DFT results

orthorhombic CIF3 (Cmc2_1, orthorhombic) (under biaxial strain of +1.5% in the (010) plane) was studied in PBEsol+D3, where its calculated band gap equals 3.10 eV.

Within LDA+SOC, HfPtS3Te (P3m1) (+4.5% uniaxial strain along [0001]) (remark: doubtful: the gap is so narrow that the bands may be crossed or inverted) is found to have a calculated smallest direct gap of 0.735 eV.

Within DFT-r2SCAN, orthorhombic Cr3GaN (Cmcm, orthorhombic) (fixed Ti3GaN cell) is found to have a density of states within about 0.2 eV of the Fermi level of 0.569 states/eV per atom, a spin polarisation near the Fermi level of 33.55 % and a largest spin moment on one atom of 2.892 μB.

HfNiSi3 (Cmmm) was studied in r2SCAN+rVV10, where its density of states within about 0.2 eV of the Fermi level equals 0.175 states/eV per atom.

tetragonal PbMn4Se2Te3 (I-4m2, tetragonal) was studied in DFT-r2SCAN, where its volume equals 31.9 Å³/atom.

Within DFT (LDA), tetragonal NbGe2 (I4/mmm, tetragonal) (under biaxial strain of -0.75% in the (001) plane) is found to have a density of states within about 0.2 eV of the Fermi level of 0.312 states/eV per atom and a mean Fermi velocity of 6.826 10⁵ m/s.

Within r2SCAN+D3(BJ), tetragonal XeF2 (I4/mmm, tetragonal) (+1.5% [001] uniaxial strain) is found to have a mean electron mass of 1.64 m_e.

Within DFT-r2SCAN, tetragonal SrZrO3 (3 GPa) is found to have a mean electron mass of 0.69 m_e.

trigonal KHgTlCl6 (P312, trigonal) was studied in DFT-r2SCAN, where its energy of formation equals -1.14 eV/atom.

orthorhombic KNaCu2S2 (Pmma, orthorhombic) (Cm site ordering, fraction of unlike pairs = 57%) was studied in PET-OMat-S (machine-learned potential), where its shear modulus (Hill average) equals 23.93 GPa, its Young's modulus (Hill average) equals 61.17 GPa, its highest zone-centre vibration of the computed cell equals 323.0 cm⁻¹, its energy relative to the Imm2 order equals -0.253 meV/atom, its Poisson's ratio (Hill average) equals 0.278 and its longitudinal speed of sound in a polycrystal equals 4.746 km/s.

Within PET-OMat-S+D3(BJ) (machine-learned potential), BaFeSO6 (P312) is found to have a shear modulus (Hill average) of 44.65 GPa, a Young's modulus (Hill average) of 116.8 GPa, an elastic constant C11 of 194.8 GPa, an elastic constant C12 of 87.16 GPa, an elastic constant C13 of 55.99 GPa and an elastic constant C33 of 143.9 GPa.

KGeBi (P63mc) was studied in GAM, where its volume equals 38.1 Å³/atom.

cubic Fe3Mo (Pm-3n, cubic) was studied in DFT-r2SCAN (remark: doubtful), where its density equals 8.637 g/cm³, its mean distance to the nearest neighbour equals 2.400 Å, its lattice constant a equals 4.662 Å and its mean distance from the Mo site to its 12 nearest neighbours equals 2.606 Å.

Within r2SCAN+rVV10+SOC, La3Ni2S6 (I4/mmm) (+1.2% biaxial strain in the (001) plane) is found to have a density of states within about 0.4 eV of the Fermi level of 0.470 states/eV per atom, an energy relative to the unstrained cell of 3.734 meV/atom and a mean in-plane stress, positive in tension of 2.160 GPa.

Within HSE06+D3, monoclinic C20H14S2 (P2_1/c, monoclinic) is found to have a volume of 10.2 Å³/atom. When C20H14S2 (P21/c) is measured, the volume is 10.11 Å³/atom (93 K, diffraction).

Within DFT-r2SCAN, LiLuS2 (R-3m) is found to have a hole mass (harmonic mean over directions) of 0.872 m_e.

auricupride (AuCu3) was studied in rev-vdW-DF2, where its energy of formation equals -0.05 eV/atom. In the lab, it shows a formation enthalpy of -29 kJ/mol (320 K).

2H-SnS2 (P-3m1, trigonal) (+2.4% shear deformation between [1-100] and [11-20]) was studied in HSE06+D3, where its mean distance to the nearest neighbour equals 2.540 Å, its shortest distance from Sn to its first shell of neighbours equals 2.540 Å and its longest distance from Sn to its first shell of neighbours equals 2.575 Å.

CdHfF6 (P-3) was studied in DFT-PBEsol, where its energy relative to the R-3 order equals 140.5 meV/atom and its hole mass (harmonic mean over directions) equals 3.184 m_e.

Within DFT-r2SCAN, monoclinic K2PbSnGeS4 (Cm, monoclinic) is found to have a volume of 27.0 Å³/atom.

monoclinic NbFe2Co8 (C2/m, monoclinic) was studied in DFT-PBEsol, where its density of states within about 0.4 eV of the Fermi level equals 1.171 states/eV per atom, its spin polarisation near the Fermi level equals -28.95 % and its largest spin moment on one atom equals 2.429 μB.

monoclinic KLiCdS2 (C2/m, monoclinic) was studied in r2SCAN50+SOC, where its volume equals 24.5 Å³/atom.

tetragonal Sc2Ti2MoAl3 (I-4m2, tetragonal) was studied in DFT (LDA), where its density of states within about 0.2 eV of the Fermi level equals 0.632 states/eV per atom.

BaAu (Pnma) was studied in TM (remark: doubtful: it includes the strain energy of another functional's geometry), where its energy of formation equals -0.57 eV/atom.